Computed values

Formula	Symmetry	Method	net magnetization [Bohr magnetons per atom]	expt.
Gd3UO4Br4	Amm2	r2SCAN+rVV10	0.00	-
Ag2SbF8	C2/m	r2SCAN+rVV10	0.09	-
Ag2CrO2(PO4)	C2/m	r2SCAN+U	0.10	-
VS3	P21/m	r2SCAN+rVV10	0.03	-
Ag2PbInBr8	P2/m	r2SCAN+rVV10	0.06	-
PaICl	C2/m	r2SCAN+rVV10	0.00	-
CrAsTe4	P2/m	r2SCAN+rVV10	0.00	-
GeV4Se8	I-4m2	r²SCAN	0.59	-
wilkmanite (Ni3Se4)	C2/m	r²SCAN	0.06	-
FePO4	Cmcm	r2SCAN+U	0.00	-
InCrSe3	Cmc21	r2SCAN+rVV10	0.00	-
Sr6YCr(BO3)6	R-3	r2SCAN+U	0.09	-
Bi2FeO6	P42/mnm	r²SCAN	0.00	-
NASICON-type SrMo2(PO4)3	-	r²SCAN	0.28	-
Ni2FeO2(BO3)	Pbam	r2SCAN+U	0.33	-
Mg15Cr	P-6m2	r²SCAN	0.00	-
Fe2O(PO4)	C2/c	r2SCAN+U	0.00	-
GdInO3	P63cm	r²SCAN	0.47	-
NiCo5S8	F-43m	r²SCAN	0.07	-
BaCu2O3	Cmmm	r²SCAN	0.00	-
Zn2NiO4	Imma	r2SCAN+U	0.00	-
stannite-type Cu2FeSnSe4	-	r²SCAN	0.00	-
Ba2RhGe	R3m	r2SCAN+rVV10	0.00	-
stannite Cu2MnSnS4	-	r²SCAN	0.00	saturation moment per atom 0.5875 μB (in a saturating field, 1.4 K, vibrating-sample magnetometry)